DFT results

formula	space group	case	method	remark	magnetic moment per atom [Bohr magnetons per atom]	lab value
inverse Heusler AlCoMn2	F-43m	+1.8% shear strain between [110] and [001]	PBEsol+SOC	doubtful	0.50	unstrained AlCoMn2 (F-43m): saturation moment per atom 0.4875 μB (polycrystal, 5 K, SQUID)